PET-OMAD-S (machine-learned potential) predicts that ordered Sr<sub>1.5</sub>Ca<sub>1.5</sub>AuZn<sub>0.5</sub>Hg<sub>0.5</sub> (Amm2) (under biaxial strain of -2.4% in the (001) plane) has a mean atomic volume of 29.3 Å³/atom. GGA-PBEsol gives Cs<sub>2</sub>Ni<sub>3</sub>P<sub>2</sub>I<sub>2</sub> (Fmm2) (at 2 GPa) a mean atomic volume of 25.4 Å³/atom. GGA-PBE predicts that CuCo2AlO4 (C2/m) (-0.75% biaxial strain in the (001) plane) has a mean atomic volume of 10.2 Å³/atom. GGA-PBE gives CdCo<sub>2</sub>O<sub>3</sub> (C2/m) (under biaxial strain of +2% in the (001) plane) a mean atomic volume of 10.9 Å³/atom. GGA-PBE gives PtSi<sub>2</sub>C<sub>2</sub>Sn (Imm2) a mean atomic volume of 14.4 Å³/atom. GGA-PBEsol predicts that NaOH (R3m) has a mean atomic volume of 10.0 Å³/atom. Experiment gives NaOH (P21/m) a volume of 10.98 Å³/atom (diffraction). PET-OMAD-S (machine-learned potential) predicts that InSc<sub>5</sub>N<sub>6</sub> (Cm) has a mean atomic volume of 13.4 Å³/atom. MACE-MPA-0 (machine-learned potential) predicts that R8 Si (R-3) (remark: doubtful: this method may have relaxed the cell to another structure than the given one) has a mean atomic volume of 18.4 Å³/atom. When Si (Fd-3m) is measured, the volume is 20.02 Å³/atom (diffraction). GGA-PBEsol gives Ni<sub>3</sub>In<sub>2</sub>Bi<sub>2</sub> (C2/m) a mean atomic volume of 19.0 Å³/atom. PET-OMat-S (machine-learned potential) predicts that MoFeSn (P6<sub>3</sub>/mmc) (under biaxial strain of -1% in the (0001) plane) has a mean atomic volume of 15.6 Å³/atom. GFN1-xTB (tight binding) predicts that CuAu-ordered GaP<sub>0.5</sub>As<sub>0.5</sub> has a mean atomic volume of 23.2 Å³/atom. EAM (force field) gives MoAl<sub>2</sub> (Fm-3m) a mean atomic volume of 21.2 Å³/atom. GGA-PBEsol predicts that W3AlC2 (P63/mmc) (-0.8% uniaxial strain along [0001]) has a mean atomic volume of 12.3 Å³/atom. PET-OMat-S (machine-learned potential) gives PbSnSeTe (P4/mmm) (uniaxially strained by +2% along [110]) a mean atomic volume of 32.4 Å³/atom. GGA-PBEsol gives ordered GaP<sub>0.5</sub>Sb<sub>0.5</sub> (P-4m2) (ordered, space group P-4m2, 17% unlike pairs) a mean atomic volume of 24.0 Å³/atom. GGA-PBEsol gives PtAg (P-6m2) (uniaxially strained by +2.25% along [0001]) a mean atomic volume of 15.8 Å³/atom.